First-principles data

AlAsGaSb [Pmc2_1, no. 26]
functional: r²SCAN
average volume per atom: 25.9 Å³ per atom

Ru2GeSn [P4/mmm]
functional: HSE
bulk elastic modulus: 221 GPa

M'-type lutetium tantalate
functional: DD-RSH-CAM
calculated band-gap energy: 7.09 eV

As4B5In2P3 [R3m, no. 160]
functional: HSE
calculated band-gap energy: 0.00 eV

BiGeTe3 [P-31m, no. 162]
functional: rVV10
elastic constant C44: 12.33 GPa
VRH Poisson's ratio: 0.289

BiF2O6S2Sb [Pm, no. 6]
functional: GGA-PBEsol
theoretical density: 4.252 g/cm3
average nearest-neighbor distance: 1.724 Å
unit-cell edge length a: 4.596 Å
b lattice parameter: 6.944 Å
c-axis lattice parameter: 6.472 Å
mean separation ⟨d⟩ between bismuth and its 7 closest neighbors: 2.384 Å

AsHgI3Zn2 [Pm, no. 6], ε_biax = +2.4% in the (010) plane, all other strains zero
functional: r²SCAN
remark: without LO-TO splitting
highest Γ-point phonon frequency: 251 cm⁻¹

Cu4Pd [I4/m, no. 87]
functional: GGA-PBEsol
minimum optical phonon frequency ω_min at the Γ point (imaginary modes negative): 148.9 cm⁻¹

CuGeZn [F-43m, no. 216], in the unit cell of AuZnGe
functional: vdW-DF3-opt1
N(E) within ~0.2 eV of E_F: 0.367 states/eV per atom
average v_F: 10.11 10⁵ m/s

Ga2LaY [P4/mmm, no. 123]
functional: GGA-PBEsol
enthalpy of formation: -0.61 eV per atom

Pb2Se4SrTl2 [C2/m, no. 12]
functional: GGA-PBEsol
enthalpy of formation: -0.68 eV per atom

GeS4SbSc [R3m, no. 160]
functional: r2SCAN+rVV10
effective mass of electrons: 0.96 m₀

Pb3S3SeSn [R3m, no. 160]
functional: r²SCAN
remark: without LO-TO splitting
highest Γ-point phonon frequency: 231 cm⁻¹

rock-salt SnTe [Fm-3m], -2.25% uniaxial strain along [001]
functional: vdW-DF3-opt1
average volume per atom: 30.9 Å³ per atom
lab value: unstrained SnTe (Fm-3m): volume = 31.55 Å³/atom (diffraction)

Se5SnZn4 [I-4, no. 82]
functional: HSE
calculated minimum direct band gap: 2.139 eV

AgAlHg2Te4 [I-42m, no. 121]
functional: GGA-PBEsol
remark: without LO-TO splitting
highest Γ-point phonon frequency: 293 cm⁻¹

GaO (gallium monoxide) [Imm2, no. 44]
functional: GGA-PBEsol
mean electronic dielectric constant ε_∞: 4.571
directionally averaged long-wavelength refractive index: 2.138

ordered InSe0.75S0.25 [R3m, no. 160], at 2 GPa
functional: r2SCAN+D3(BJ)
calculated minimum direct band gap: 0.937 eV

IrKTe2 [P-3m1, no. 164]
functional: optB88-vdW
remark: without LO-TO splitting
highest Γ-point phonon frequency: 179 cm⁻¹

BiEu2Na3S6 [C2/m, no. 12]
functional: GGA-PBEsol
remark: doubtful: the cells may be in different spin or electronic states, so their differences needn't come from the stated change
max. Γ phonon freq. (computed cell): 239.6 cm⁻¹

Hg2MgN4W [I-42m, no. 121]
functional: GGA-PBEsol
remark: doubtful: the gap is so narrow that the bands may be inverted
hole effective mass (harmonic mean over directions): 3.738 m₀

AgAlMg2Se4 [I-42m, no. 121], +1.6% biaxial strain parallel to (001)
functional: PET-OMAD-S (machine-learned potential)
average volume per atom: 25.3 Å³ per atom

ordered Zn0.5Cd0.5At2 [I-4, no. 82], (1,1) superlattice
functional: PET-MAD-S 1.6 (machine-learned potential)
bulk elastic modulus: 12 GPa

Co6LuScTi4 [I4/mmm, no. 139]
functional: rVV10
N(E) within ~0.4 eV of E_F: 0.861 states/eV per atom
degree of spin polarisation around E_F: 16.30 %
maximum spin magnetic moment on a single atom: 0.855 Bohr magnetons